Calculated properties

Crystal & Symmetry & System & Functional & Result & lab value \\
\hline
AgGaTe2 & I-42d & In substituting for Ag, 1 in 8 & PBEsol & calculated gap between filled and empty levels 0.000 eV & - \\
beta-NaS & P63/mmc & - & SevenNet-0 (machine-learned potential) & volume 22.7 Å³/atom & NaS (R-3m): volume 26.23 Å³/atom (diffraction) \\